| compound | space group | case | functional | remark | calculated widest gap near the Fermi level [eV] | calculated gap between filled and empty levels [eV] | lab value |
|---|---|---|---|---|---|---|---|
| CuZnP2O7 | C2 | N substituting for O (site 1 of 4), 1 in 28 | DFT (r2SCAN) | - | 2.764 | 0.553 | - |
| tetragonal K2HgSnSe4 | I-42m | In_Hg, 1 of 4 replaced | DFT-PBEsol | - | 1.186 | 0.000 | undoped K2HgSnSe4 (tetragonal): band gap 2.01 eV |
| tetragonal AgInTe2 | I-42d | Fe_In, 1 of 10 replaced | hybrid DFT (HSE06) | doubtful | 0.957 | 0.957 | undoped AgInTe2 (chalcopyrite, I-42d): band gap 0.96 eV |
| monoclinic TiGeO4 | Cm | neutral v_O (site 1 of 8), 36 atoms per supercell | hybrid DFT (HSE06) | - | 3.377 | 3.377 | - |
| monoclinic ordered Ba0.25Sr0.5Ca0.25Se | P2/m | Sb_Se (next to 2 Ba, 1 Ca and 3 Sr), 1 of 16 replaced | DD-RSH-CAM | doubtful: the run may have ended in a false, metastable or unconverged electronic or spin state | 1.830 | 0.000 | - |
| monoclinic CaYAgS3 | C2/m | P_S (next to 4 Ag and 2 Y), 1 of 18 replaced | hybrid DFT (HSE06) | - | 1.001 | 0.000 | - |
| hexagonal KYO2 | P63/mmc | neutral O_i, 32 atoms per supercell | AM05 | - | 3.846 | 3.846 | - |
| brownmillerite Ba2In2O5 | - | Tl_In (4-fold site), 12.5% Tl doping | DFT (r2SCAN) | - | 1.137 | 1.137 | Ba2In2O5 (Ima2): optical gap 2.94 eV (at an unstated temperature, by diffuse reflectance spectroscopy, on a polycrystal) |